Computed values

Calculations on vacancy-ordered double perovskite Cs$_{2}$TeBr$_{6}$ (+1.5% [001] uniaxial strain, lateral dimensions fixed) with HSE06 yield a mean NN distance of 2.986 angstrom, a shortest bond length from Br to its first coordination sphere of 2.704 angstrom and a distance from Br to its farthest first-shell neighbor of 2.708 angstrom. With PBEsol, we obtain for Bi2GeO5 (Cmc21) (+2% biaxial strain in the (100) plane, other dimensions held) a harmonic mean of the directional hole effective masses of 1.494 m_e, a strain energy of 4.377 meV per atom and a ⟨σ$_{∥}$⟩ (tension positive) of 2.671 GPa. Calculations on Hf$_{3}$MoC$_{3}$N (Amm2, no. 38) with BEEF-vdW yield a density of states within about 0.2 eV of the Fermi energy of 0.353 states/eV per atom. With HSE06+D3, we obtain for C2MgN2Se2 (P21/c) (at 4.5 GPa) a calculated lowest direct band-gap energy E$_{dir}$ of 3.673 eV. With PBEsol, we obtain for InGa2BSb4 (R3m) (at 2 GPa) a mean atomic volume of 26.3 Å³/atom. Calculations on intermetallic CoAg$_{2}$Cu$_{2}$ (I4/mmm, no. 139) with r2SCAN (remark: without LO-TO splitting) yield a highest-frequency Γ mode without LO–TO splitting of 244 cm⁻¹. With rSCAN, we obtain for the zirconium ruthenium arsenide ZrRuAs (P$\bar{6}$2m, no. 189) a calculated band gap of 0.00 eV. Experiment gives ZrRuAs (P-62m) a band gap of 0 eV (a metal, no gap). With PBEsol, we obtain for Ti3Ta2N4 (C2/m) (at 4 GPa) a calculated band gap of 0.00 eV. Calculations on intermetallic MnFe$_{2}$Al (P4/mmm, no. 123) with PBEsol (remark: without LO-TO splitting) yield a highest-frequency Γ mode without LO–TO splitting of 392 cm⁻¹. With PBEsol, we obtain for In$_{3}$GaNAs$_{3}$ (R3m, no. 160) (at a pressure of 4 GPa) a density of states within about 0.2 eV of the Fermi energy of 0.134 states/eV per atom. With PBEsol, we obtain for intermetallic Hf$_{3}$Sn (Pm$\bar{3}$m, no. 221) a density of states within about 0.2 eV of the Fermi energy of 0.950 states/eV per atom and an average Fermi velocity of 3.099 10⁵ m/s. Calculations on Na3CrO8 (I-42m) with r2SCAN yield a ΔE$_{f}$ of -1.22 eV per atom. Calculations on intermetallic Au$_{7}$Ag$_{2}$In$_{2}$ (C2/m, no. 12) with PBEsol yield a ΔE$_{f}$ of -0.06 eV per atom. With r2SCAN, we obtain for Mn3Co4 (I4mm) a crystal density of 7.645 g/cc, a mean NN distance of 2.457 angstrom, a cell parameter a of 2.871 angstrom, a cell length c of 21.11 angstrom and a min. NN distance for Co of 2.416 angstrom. With r2SCAN, we obtain for Ba3OS2 (P-3m1) (P3m1 order with 17% unlike pairs) a mean atomic volume of 28.7 Å³/atom. With PET-OMat-S (machine-learned potential), we obtain for PdPb3 (Pmmn) (remark: without LO-TO splitting) a highest-frequency Γ mode without LO–TO splitting of 126 cm⁻¹. With PBEsol, we obtain for InGa$_{3}$Sb$_{2}$As$_{2}$ (P3m1, no. 156) a mean atomic volume of 27.0 Å³/atom. Calculations on ZrTeHI (R3m) with rev-vdW-DF2 (remark: without LO-TO splitting) yield a highest-frequency Γ mode without LO–TO splitting of 920 cm⁻¹. Calculations on rock-salt GaTe (Fm-3m) with r2SCAN+D4 yield a mean atomic volume of 24.7 Å³/atom. In experiments on GaTe (C2/m), the volume is 29.94 Å³/atom (diffraction). With PBEsol, we obtain for the calcium nickel manganese oxide Ca$_{3}$NiMnO$_{6}$ (R$\bar{3}$c, no. 167) (remark: not the ground state) a k (589 nm) of 0.124, a refractive index at 193 nm of 1.959 and a k (193 nm) of 1.010. Calculations on intermetallic FeRu$_{3}$Al$_{12}$ (Amm2, no. 38) with r2SCAN yield a ΔE$_{f}$ of -0.45 eV per atom. Calculations on intermetallic Pd$_{3}$In (Pm$\bar{3}$m, no. 221) with LDA yield a density of states within about 0.2 eV of the Fermi energy of 0.773 states/eV per atom and an average Fermi velocity of 3.673 10⁵ m/s. With r2SCAN, we obtain for Sn2Pb3Se2Te3 (R-3m) a mean atomic volume of 31.6 Å³/atom. With HSE06, we obtain for Ag8Ni (I4/mmm) a bulk elastic modulus of 96 GPa. With HSE06+D3, we obtain for Zr2Se3Te (C2/m) (+1.5% uniaxial strain along [010]) a distance from Te to its farthest first-shell neighbor of 2.911 angstrom and an average Poisson strain of -0.290 %. With r2SCAN, we obtain for the cesium platinum oxide Cs$_{4}$PtO$_{4}$ (C2/m, no. 12) ((001) biaxial strain, ε = +3%) a calculated band gap of 0.00 eV. With PET-OMat-S (machine-learned potential), we obtain for PbGe$_{2}$Si$_{5}$ (Pmm2, no. 25) (at a pressure of 4 GPa) a mean atomic volume of 22.2 Å³/atom. Calculations on the silver indium aluminum selenide AgIn$_{4}$AlSe$_{8}$ (P$\bar{4}$2m, no. 111) with PBEsol yield a mean atomic volume of 27.3 Å³/atom. Calculations on Ba$_{2}$Pt$_{4}$GeSb$_{3}$ (P$\bar{4}$m2, no. 115) (+2.4% biaxial (110) strain at constant perpendicular cell length) with r2SCAN yield a mean NN distance of 2.881 angstrom, a shortest bond length from Pt to its first coordination sphere of 2.673 angstrom and a distance from Pt to its farthest first-shell neighbor of 2.866 angstrom. With LAK, we obtain for intermetallic TiPtNiZn (I$\bar{4}$m2, no. 119) a density of states within about 0.2 eV of the Fermi energy of 0.346 states/eV per atom and an average Fermi velocity of 2.120 10⁵ m/s. With mBEEF, we obtain for intermetallic Ti$_{12}$FeCo$_{3}$ (C2/m, no. 12) ((001) biaxial strain, ε = -3%) a density of states within about 0.4 eV of the Fermi energy of 1.117 states/eV per atom. With AM05, we obtain for SrAg4 (I4/mmm) (+1.6% biaxial strain in the (100) plane) a mean atomic volume of 22.6 Å³/atom.